First-principles data

KMnAl10O17 (R3m) was studied in DFT (r2SCAN), where its highest spin magnetic moment among all atomic sites equals 3.850 Bohr magnetons.

Within PBE+U, alpha-manganese sulfate (+1.5% biaxial strain parallel to (100)) is found to have a highest spin magnetic moment among all atomic sites of 4.566 Bohr magnetons. In the lab, unstrained MnSO4 (Cmcm) shows an ordered moment of 4.8 μB (for Mn, 4.2 K, neutron powder diffraction).